HSE06 hybrid DFT gives ScIn3O6 (space group R3) a calculated Eg of 3.7 eV.
DFT (PBEsol) predicts that a thin (0001)-oriented layer of Al2O3 (~9 Å thick, outermost Al replaced by In) has a calculated Eg of 2.0 eV.
HSE06@PBE gives Na4ZnCdS4 (space group I222) a calculated Eg of 3.1 eV.
HSE06@PBE predicts that the Pb3SeTe2(10-10) surface (space group P-3m1) (15.8 Å thick film) has a calculated Eg of 1.1 eV.
DFT-LDA gives La2GeBr2 (space group R-3m) a calculated Eg of 0.4 eV.
DFT-LDA predicts that GaAlNAs (space group R3m) has a calculated Eg of 0.0 eV.
As measured, SiO2 (P3221) has a band gap of 9.0 eV (quartz, approximate). GW (G0W0@PBE) gives low quartz (SiO2) a calculated Eg of 8.8 eV.
r2SCAN meta-GGA gives SnGeSb4Te8 (space group P2/m) a calculated Eg of 0.0 eV.
Experiment gives bulk C (diamond, Fd-3m) a band gap of 5.5 eV. HSE06 hybrid DFT predicts that the (111) surface of C (space group Fd-3m) (4.1 Å film, hydrogen-capped) has a calculated Eg of 3.9 eV.
HSE06@PBE gives Mg2SeS (space group Cm) a calculated Eg of 3.9 eV.
HSE06@PBE predicts that BaSeS (space group Cc) has a calculated Eg of 1.9 eV.
DFT (PBE) gives the (11-20) surface of NiCo2SiGe (space group P-6m2) (7.6 Å film) a calculated Eg of 0.0 eV.